Benchmark for C24H16N2 (P21/c)

Volume: calculated: r²SCAN+rVV10 9.08 Å³/atom; SevenNet-l3i5+D3(BJ) (machine-learned potential) 8.988 Å³/atom; r²SCAN+D3(BJ) 9.117 Å³/atom | measured: 9.37 Å³/atom (113 K, diffraction)